Computed values

compound, space group, case, experiment, theory, remark, result
CdZnC4N4S4, #82, "ε_[001] = +2.4%, uniaxial", -, PET-OMAD-S (machine-learned potential), -, atomic volume 21 Å3/atom
Mg5ZnO6, #157, ε_biax = +1% in the (10-10) plane, -, HSE06@PBE, -, computed band gap 4.7 eV
ordered Ge0.5Si0.5S2, #82, -, -, DFT (r2SCAN), -, direction-averaged hole mass mh (harmonic mean) 1.216 m0
zirconium oxide (ZrO2), #137, "-2.25% strain along [110], no Poisson relaxation", "ZrO2 (tetragonal, P42/nmc): smallest direct gap = 5.87 eV (film, nanostructure, 5 nm layers in Al2O3 nanolaminate, Al2O3 absorption subtracted, optical transmission and reflection)", DFT-PBEsol, -, computed minimum vertical band gap 4.048 eV
Ba2HfZrO6, R-3m, on the lattice of Pb2HfZrO6, -, PBE0, -, computed minimum vertical band gap 5.615 eV
CdTiO2Te, #123, -, -, DFT (LDA), -, DOS near EF (about ±0.2 eV) 0.224 states/eV per atom
NaTaO3, R3c, -, NaTaO3 (Pnma): volume = 11.74 Å³/atom (diffraction), LAK, -, atomic volume 12 Å3/atom
niobium dioxide (NbO2), #141, "ε_[110] = +0.5%, uniaxial", unstrained NbO2 (I41/a): density = 5.9 g/cm³ (X-ray), DFT (r2SCAN), -, lattice constant a 4.016 Å; unit-cell parameter c 8.802 Å; calculated density 5.844 g cm⁻³; average nearest-neighbor distance 2.009 Å; minimum distance from O to its nearest neighbors 2.009 Å; maximum distance from O to its first-shell neighbors 2.151 Å
α-quartz SiO2, P3221, -, "density = 2.648 g/cm³ (α-quartz), a = 4.913 Å (low quartz (α-quartz))", DFT-PBE, -, calculated density 2.483 g cm⁻³; average nearest-neighbor distance 1.636 Å; lattice constant a 5.023 Å; unit-cell parameter c 5.518 Å; shortest interatomic distance involving Si 1.636 Å
cadmium(II) oxide (CdO), #129, -, -, r2SCAN+rVV10, doubtful, DOS near EF (about ±0.2 eV) 0.080 states/eV per atom
GaAl2N3, #156, ε_biax = -1% in the (0001) plane, -, GLLB-SC, -, direction-averaged hole mass mh (harmonic mean) 0.787 m0
BaSrZn2O2S2, Amm2, -2.25% biaxial strain in the (001) plane, -, DFT-PBEsol, -, CBM effective mass 0.43 m0